Computed values

[r2SCAN+rVV10] tetragonal GaAgTe2 (P-4m2): volume per atom = 30.2 Å³ per atom [expt.: GaAgTe2 (I-42d): volume 29.51 Å³/atom (diffraction)]
[DD-RSH-CAM] orthorhombic BaTe2O6 (Cmcm), O vacancy, site 16h at 0.24 0.11 0.04 (remark: further charges may be stable): E(2+/0) - E_VBM = 2.17 eV, E_CBM - E(2+/0) = 2.37 eV, E(0/2-) - E_VBM = 2.81 eV, E_CBM - E(0/2-) = 1.74 eV
[HSE06 hybrid DFT] monoclinic SrCuSe2O6 (C2/c), (201) face, terminated by a half-occupied layer of Sr, with SeO beneath, from the bulk band edges: CBM depth below vacuum = 2.83 eV
[r2SCAN meta-GGA] monoclinic Na2SrMgP2O8 (C2/c), (102) face, terminated by Na (out of Na2SrMgO2), with O, O, O, P, NaSrMgO2 (out of Na2SrMgO2) and P beneath, from the bulk band edges: CBM depth below vacuum = -1.20 eV
[r2SCAN with HSE06 band edges] monoclinic Li2B6O9F2 (Cc), O vacancy, site 4a at 0.25 0.31 0.57, in the growth that favours it most (remark: further charges may be stable): formation energy E_f of the defect with charge +2 for a Fermi level at the top of the valence band = -5.58 eV, formation energy E_f of the defect with charge +1 for a Fermi level at the top of the valence band = -1.21 eV, formation energy E_f of the defect with charge 0 for a Fermi level at the top of the valence band = 1.71 eV
[r2SCAN with HSE06 band edges] polar orthorhombic HfO2 (Pca2_1), Rh atom occupying a Hf lattice site (remark: further charges may be stable): E(-/2-) - E_VBM = 3.65 eV, E_CBM - E(-/2-) = 2.43 eV, E(2-/3-) - E_VBM = 4.20 eV, E_CBM - E(2-/3-) = 1.88 eV
[r2SCAN meta-GGA] tetragonal ZrMg7 (I4/mmm), (101) face, Mg-terminated, with Mg, Mg, Mg and Zr beneath and, on the other side, Mg-terminated, with Mg, Mg and Zr beneath: average surface energy = 1.07 J m⁻², mean tensile surface stress averaged over in-plane directions = 0.4 N/m
[r2SCAN+rVV10 with HSE06 band edges] CH10AlFN2O6P2 (Cmcm), C vacancy, in equilibrium with the phases into which the crystal would decompose (remark: further charges may be stable): formation energy E_f of the defect with charge +2 for a Fermi level at the top of the valence band = -0.86 eV, formation energy E_f of the defect with charge +1 for a Fermi level at the top of the valence band = 0.84 eV, formation energy E_f of the defect with charge 0 for a Fermi level at the top of the valence band = 2.16 eV, formation energy E_f of the defect with charge -1 for a Fermi level at the top of the valence band = 8.07 eV, formation energy E_f of the defect with charge -2 for a Fermi level at the top of the valence band = 13.94 eV
[HSE06 hybrid DFT] Ru2Ge3 (Pbcn), (110) surface, ending in Ge over Ge and 2 Ru, from the bulk band edges: VBM depth below vacuum = 4.40 eV
[r2SCAN with HSE06 band edges] monoclinic Al2Sr3P4 (C2/c), P vacancy, site 8f at 0.16 0.08 0.58: E(0/-) - E_VBM = 1.76 eV, E_CBM - E(0/-) = 0.22 eV
[HSE06 hybrid DFT] wurtzite CdSe (P6_3mc), Ti atom occupying a Cd lattice site: E(2+/+) - E_VBM = 0.40 eV, E_CBM - E(2+/+) = 1.18 eV, E(+/0) - E_VBM = 1.46 eV, E_CBM - E(+/0) = 0.12 eV [expt.: CdSe (P63mc): defect level above the valence band 1.69 eV (for Ti, donor (0/+), substitutional on cation site)]
[r2SCAN with HSE06 band edges] monoclinic BiY3O3 (C2/m), Te atom occupying a Bi lattice site, in the growth that favours it most: defect formation energy E^f for a mid-gap Fermi level = 0.17 eV
[r2SCAN+rVV10 with HSE06 band edges] Cd3ZnSe4 (P-43m), F on Se's site: E(+/-) - E_VBM = 1.48 eV, E_CBM - E(+/-) = 0.22 eV
[r2SCAN with HSE06 band edges] monoclinic MgLaNaTeO6 (P2_1/m), O vacancy, site 2e at 0.81 0.25 0.99 (remark: further charges may be stable; By its imaginary polar vibration the perfect crystal would distort at 0 K, and these numbers are for the undistorted form): E(2+/0) - E_VBM = 2.73 eV, E_CBM - E(2+/0) = 1.99 eV
[r2SCAN+U] Ti1.5V0.5O3 (C2/c), random mixed crystal (remark: The cell didn't keep the structure that is given, since the atoms of one kind of site moved 0.10 Å together, so its values are those of a distorted form): volume per atom = 10.6 Å³ per atom
[r2SCAN meta-GGA] tetragonal In2Cu4TiSc (P4/mmm), (101) face, Cu-terminated, with Cu and 2 In beneath and, on the other side, ScTi-terminated, with Cu beneath: average surface energy = 1.69 J m⁻², mean tensile surface stress averaged over in-plane directions = 1.3 N/m
[HSE06 hybrid DFT] Si-I, As–Se complex (As_Si–Se_Si): E(+/0) - E_VBM = 0.99 eV, E_CBM - E(+/0) = 0.15 eV
[r2SCAN meta-GGA] rhombohedral BiCaO3 (R3), (11-20) face, terminated by 2 O, with O beneath, from the bulk band edges: CBM depth below vacuum = 4.42 eV
[r2SCAN+rVV10] orthorhombic AgLaBaSe2S (Cmcm), (130) face, Ag-terminated, with BaS beneath: Ag surface-atom displacement along the outward normal, referenced to the slab center = -0.42 angstrom
[r2SCAN meta-GGA] tetragonal Sc11Si10 (I4/mmm), (001) face, terminated by a half-occupied layer of Sc, with Si beneath: work function = 3.49 eV
[HSE06 hybrid DFT] cristobalite SiO2 (P4_12_12), (001) face, O-terminated, with Si beneath, from the bulk band edges: VBM depth below vacuum = 10.80 eV [expt.: SiO2 (amorphous): ionisation energy 9.4 eV]
[r2SCAN meta-GGA] tetragonal Sn2Co2Th (P4/nmm), (001) face, terminated by a half-occupied layer of Sn, with Co beneath: local moment on the cobalt atoms nearest the surface = 0.20 μ_B
[r2SCAN meta-GGA] orthorhombic Cu4Sc3Si4 (Immm), (121) face, Cu-terminated, with Si beneath: work function = 4.32 eV
[r2SCAN+rVV10] MgHg4Se5 (I-4m2): formation energy = -0.47 eV per atom